First-principles data

Compound; Symmetry; Method; Mean atomic volume [Å3/atom]; expt.
triclinic Ga24NbB7N32; #1; hybrid DFT (HSE06); 10.5; -
orthorhombic LiAl7O2N6; #55; DFT (r2SCAN); 10.3; -
orthorhombic CoThO3; #62; r2SCAN+U; 12.4; -
trigonal KTa8C4Se8; #164; DFT (r2SCAN); 20.9; -
monoclinic magnesium nitride (Mg3N2); #12; DFT (r2SCAN); 12.4; -
Ba4AgSc2O7Br2; I4mm; r2SCAN+rVV10; 18.4; -
rhombohedral La2WMoN6; #146; DFT (r2SCAN); 13.1; -
cubic MgIn3; #221; r2SCAN+rVV10; 23.9; -
Zn3V2O8; Cmce; r2SCAN+U; 11.1; -
trigonal CuBeTe2; #164; optB86b-vdW; 23.9; -
cubic Lu6Ni16Ge7; #225; DFT (r2SCAN); 13.9; -
scheelite-type calcium molybdate; #88; hybrid DFT (HSE06); 13.1; volume = 12.99 Å³/atom (298 K, diffraction)